Simulation summary

With r2SCAN, we obtain for LaB2C2 in P4/mbm, #127 a unit-cell parameter a of 5.390 angstrom and a lattice parameter c of 4.000 angstrom. Experimentally, LaB2C2 (P4/mbm) has a = 5.402, c = 3.959 Å (diffraction).